Q: What does PBE+D3 give for stishovite (SiO$_{2}$) (remark: doubtful: it includes the strain energy of another functional's geometry)?
A: The energy of formation is -2.7 eV per atom.
Measurements on SiO2 (P42/mnm) find a formation enthalpy of -874.4 kJ/mol (stishovite, 298 K).

Q: What does r²SCAN give for Rh2O3(II)-type Ga$_{2}$O$_{3}$?
A: The volume is 9 Å³ per atom.
When Ga2O3 (C2/m) is measured, the volume is 10.44 Å³/atom (273 K, diffraction).

Q: What does GGA-PBE give for CaF2 (Fm-3m)?
A: The volume is 14 Å³ per atom.
When it is measured, the volume is 13.59 Å³/atom (diffraction).

Q: What does HSE give for Ba$_{2}$ScTaO$_{6}$ (P4/mmm, tetragonal)?
A: The calculated smallest direct gap is 2.525 eV.
In experiments on Ba2ScTaO6 (Fm-3m), the band gap is 4.66 eV (powder, diffuse reflectance).

Q: What does GGA-PBEsol give for Na$_{3}$AsS$_{4}$ (I$\bar{4}$3m, cubic) (remark: doubtful)?
A: The Poisson's ratio (Hill average) is 0.367.

Task: estimate the rSCAN result for Au$_{2}$S (Pn$\bar{3}$m, cubic) (remark: doubtful: it includes the strain energy of another functional's geometry).
Answer: energy of formation -0.1 eV per atom

Q: What does PBE+D3(BJ) give for Al4AsSb3 (P-43m) (remark: without LO-TO splitting)?
A: The top optical phonon is 353 cm⁻¹.

Q: What does DFT-LDA give for CsPbFBr$_{2}$ (P4/mmm, tetragonal) ([110] axis strained uniaxially by -1.5%)?
A: The mean electron mass is 0.20 electron masses.

Q: What does DFT-LDA give for InGaSeTe (R3m, rhombohedral) (ε$_{biax}$ = -1% in the (0001) plane) (remark: without LO-TO splitting)?
A: The top optical phonon is 257 cm⁻¹.

Task: estimate the GGA-PBE result for GaAlN2 (Cm) (-3.6% biaxial strain in the (100) plane, other dimensions held).
Answer: hole mass (harmonic mean over directions) 0.654 m_e, energy relative to the unstrained cell 45.79 meV/atom and mean in-plane stress, positive in tension -19.61 GPa

Task: estimate the revPBE+D3 result for AlBNP (P$\bar{6}$m2, hexagonal).
Answer: calculated band gap 0.6 eV

Q: What does PET-OMAD-S (machine-learned potential) give for Pb$_{3}$ZrTi$_{2}$O$_{9}$ (Cmm2, orthorhombic) (P = 7.5 GPa)?
A: The volume is 12 Å³ per atom.

Q: What does TPSS give for SnHg$_{2}$SeTe$_{2}$ (P$\bar{3}$m1, trigonal) (remark: doubtful: it includes the strain energy of another functional's geometry)?
A: The energy of formation is -0.1 eV per atom.

Q: What does SevenNet-0 (machine-learned potential) give for MnFePd3Ni3 (P-4m2) (-0.5% uniaxial strain along [110])?
A: The volume is 13 Å³ per atom.

Task: estimate the r²SCAN result for SrMgS$_{2}$ (P4/mmm, tetragonal).
Answer: calculated smallest direct gap 2.251 eV

Q: What does GGA-PBEsol give for AlC2N (P2221)?
A: The volume is 8 Å³ per atom.